Computed values

1. Sr₂HgO₃ (space group R-3m): MACE-MPA-0 (machine-learned potential) (remark: without LO-TO splitting) highest optical phonon frequency at Γ 671 cm^-1
2. Y₂Ir₂Cu (space group Immm): hybrid DFT (HSE06) cell volume per atom 19.5 Å3/atom
3. FeCu₄S₄ (space group I-42m), under uniaxial strain of +2% in the [001] direction: DFT (r2SCAN) average transverse strain -0.731 %
4. Na₂PtO₂ (space group P-3m1): PBEsol+U cell volume per atom 16.2 Å3/atom [experiment: Na2PtO2 (Immm): volume = 13.71 Å³/atom (diffraction)]
5. Fr2CdH4 (space group I4/mmm), +1.8% shear strain between [001] and [110]: hybrid DFT (HSE06) (remark: without LO-TO splitting) highest optical phonon frequency at Γ 1074 cm^-1
6. NaCa₂InBr₆ (space group R3): r2SCAN+rVV10 cell volume per atom 32.5 Å3/atom
7. SrOBr (space group C2/m), 6 GPa: r2SCAN+D3(BJ) calculated direct gap E_g,dir 3.224 eV
8. RuP₄ (space group C222₁): DFT (r2SCAN) E_f -0.49 eV per atom
9. Au₂ZnSiS₄ (space group Pmn2₁), biaxial ε_∥ = -3.6%, (001) plane: DFT (r2SCAN) cell volume per atom 20.2 Å3/atom
10. BeHgZn₂Te₄ (space group P-4m2): DFT-PBEsol Debye temperature Θ_D from the average sound velocity 209.6 K
11. Hf₃ZrS₂Se₄Te₂ (space group Cm): rVV10 cell volume per atom 27.0 Å3/atom
12. Mg₂Au₂AlGa (space group P-4m2): optB88-vdW cell volume per atom 20.2 Å3/atom
13. Fr₂CsBiH₂F₄ (space group I4/mmm): PET-MAD-S 1.6 (machine-learned potential) cell volume per atom 26.0 Å3/atom
14. AgInSn₂ (space group Pmm2): DFT-PBEsol (remark: doubtful) DOS within ~0.2 eV of E_F 0.371 states/eV per atom
15. KLi₂Sb (space group R3m): DFT-PBEsol arithmetic mean of the Voigt and Reuss shear moduli 9.98 GPa, Young's modulus E in the Hill approximation 25.24 GPa, C11 57.59 GPa, C12 8.76 GPa, C13 0.86 GPa
16. ZnGa2SiAs4 (space group I-42m), -1% biaxial strain in the (100) plane: DFT (r2SCAN) wavenumber of the lowest-lying optical phonon at the Brillouin zone centre (negative if imaginary) 80.73 cm^-1